According to r²SCAN, SrS in P6_3/mmc, #194 has a cell volume per atom of 27.6 A^3/atom. When SrS (Fm-3m) is measured, the volume is 27.26 Å³/atom (diffraction).